Calculated properties

According to PBEsol-1/2, orthorhombic LaInO3 (space group Pnma) (on the r2SCAN structure) has a calculated smallest valence-to-conduction band separation at the same k-point of 4.58 eV.

According to LAK, rock-salt magnesia has a calculated smallest valence-to-conduction band separation at the same k-point of 5.94 eV. In experiments on it, the band gap is 7.83 eV.

According to revPBE+D3, Li2ZnGe (space group F-43m) has a calculated smallest valence-to-conduction band separation at the same k-point of 1.12 eV.

At the HSE06+D3 level, cesium hexafluorohafnate (space group P-3m1) shows a calculated smallest valence-to-conduction band separation at the same k-point of 9.61 eV.

At the r2SCAN0 level, tetragonal lanthanum oxychloride shows a calculated smallest valence-to-conduction band separation at the same k-point of 6.79 eV.

According to CAM-B3LYP, CsAg5Te3 (cesium silver telluride) (space group P42/mnm) (cell and ions relaxed in r2SCAN+rVV10) has a calculated smallest valence-to-conduction band separation at the same k-point of 2.82 eV.

According to G₀W₀@r2SCAN, 1T-ferrous iodide (structure optimized with r2SCAN+rVV10+U) has a calculated smallest valence-to-conduction band separation at the same k-point of 1.53 eV.

At the HSE06 with spin-orbit coupling level, Tl3TaS4 (thallium tantalum sulfide) (space group I-43m) (cell and ions relaxed in r2SCAN+rVV10) shows a calculated smallest valence-to-conduction band separation at the same k-point of 2.93 eV. As measured, it has a band gap of 2.6 eV.

At the HSE06, corrected for spin-orbit coupling level, SrSn2Se4 (strontium tin selenide) (space group Fdd2) (remark: it relaxed far from the starting structure) shows a calculated smallest valence-to-conduction band separation at the same k-point of 2.05 eV.

According to PBE0, delta-aluminum oxide hydroxide (space group Pmn21) has a calculated smallest valence-to-conduction band separation at the same k-point of 8.63 eV.

According to HSE06+D3, marcasite-type FeSe2 (space group Pnnm) has a calculated smallest valence-to-conduction band separation at the same k-point of 2.53 eV.

At the HSE06+D3 level, SSeZr (space group P3m1) shows a calculated smallest valence-to-conduction band separation at the same k-point of 1.92 eV.

According to HSE06, LiCu3TiS4 (lithium copper titanium sulfide) (space group P-43m) has a calculated smallest valence-to-conduction band separation at the same k-point of 3.05 eV.

According to CAM-B3LYP, α-bismuth trioxide (with r2SCAN cell and atomic positions) has a calculated smallest valence-to-conduction band separation at the same k-point of 6.40 eV. In experiments on Bi2O3 (β, tetragonal, P-421c), the band gap is 2.58 eV.

At the DD-RSH-CAM with spin-orbit coupling level, K2CuNbS4 (potassium copper niobium sulfide) (space group Fddd) (cell and ions relaxed in r2SCAN+rVV10) shows a calculated smallest valence-to-conduction band separation at the same k-point of 4.21 eV.

According to r2SCAN0, cubic uranium(IV) oxide has a calculated smallest valence-to-conduction band separation at the same k-point of 3.75 eV. Experiment gives it a band gap of 1.87 eV (approximate value).

At the G₀W₀@PBE level, AsISe (space group P21/c) (cell and ions relaxed in r2SCAN+rVV10) shows a calculated smallest valence-to-conduction band separation at the same k-point of 2.12 eV.

According to PBE0, sodium hexatitanate (space group C2/m) (with r2SCAN cell and atomic positions) has a calculated smallest valence-to-conduction band separation at the same k-point of 5.41 eV. In experiments on it, the band gap is 3.5 eV (powder).

At the r2SCAN0 level, alpha-vanadia (cell and ions relaxed in r2SCAN+rVV10) shows a calculated smallest valence-to-conduction band separation at the same k-point of 4.65 eV. When it is measured, the smallest direct gap is 2.3 eV (powder, diffuse reflectance).

At the r2SCAN+rVV10 level, Cu3CdTi4O12 (copper cadmium titanium oxide) (space group Im-3) shows a calculated smallest valence-to-conduction band separation at the same k-point of 1.32 eV.

According to HSE06, beta-digallium triselenide has a calculated smallest valence-to-conduction band separation at the same k-point of 2.11 eV. As measured, it has a band gap of 2.28 eV (optical absorption edge).

According to r2SCAN+D4, Na6OS8Si3 (space group P21/c) has a calculated smallest valence-to-conduction band separation at the same k-point of 4.15 eV.

At the G₀W₀@r2SCAN, plus r2SCAN's shift by spin-orbit coupling level, 1T-zirconium diselenide (cell and ions relaxed in r2SCAN+rVV10) shows a calculated smallest valence-to-conduction band separation at the same k-point of 1.88 eV. Measurements on it find a smallest direct gap of 1.61 eV.

At the DD-r2SCANH level, rhombohedral antimony tritelluride (cell and ions relaxed in r2SCAN+rVV10) shows a calculated smallest valence-to-conduction band separation at the same k-point of 0.37 eV.

At the LC-ωPBE level, orpiment (diarsenic trisulfide) (space group P21/c) (cell and ions relaxed in r2SCAN+rVV10) shows a calculated smallest valence-to-conduction band separation at the same k-point of 7.75 eV. As measured, As2S3 (phase not stated) has a smallest direct gap of 2.9 eV (single crystal, optical absorption and reflectivity).

At the HSE06+D3 level, B6O (space group R-3m) shows a calculated smallest valence-to-conduction band separation at the same k-point of 2.89 eV.

At the HSE06 with spin-orbit coupling level, antimony selenoiodide (space group Pnma) (cell and ions relaxed in r2SCAN+rVV10) shows a calculated smallest valence-to-conduction band separation at the same k-point of 1.85 eV.

According to an optimally tuned hybrid with spin-orbit coupling, cadmium tetraphosphide (space group P21/c) (with r2SCAN cell and atomic positions) has a calculated smallest valence-to-conduction band separation at the same k-point of 1.14 eV. In experiments on it, the band gap is 1.15 eV (monoclinic, polycrystal, thermal gap from electrical measurements, resistivity and Hall constant).

At the DD-RSH-CAM level, chalcopyrite MgSiP2 (space group I-42d) (on the r2SCAN structure) shows a calculated smallest valence-to-conduction band separation at the same k-point of 2.18 eV. When it is measured, the band gap is 2.2 eV.

At the PBE0 level, zircon (ZrSiO4) (with r2SCAN cell and atomic positions) shows a calculated smallest valence-to-conduction band separation at the same k-point of 7.51 eV.

According to HSE06, NaYbS2 (sodium ytterbium sulfide) (space group R-3m) (with r2SCAN cell and atomic positions) has a calculated smallest valence-to-conduction band separation at the same k-point of 2.24 eV.

At the G₀W₀@PBE level, zinc-blende beryllium selenide (space group F-43m) (with r2SCAN cell and atomic positions) shows a calculated smallest valence-to-conduction band separation at the same k-point of 5.76 eV. Measurements on it find a smallest direct gap of 5.5 eV (zincblende, direct gap at zone centre).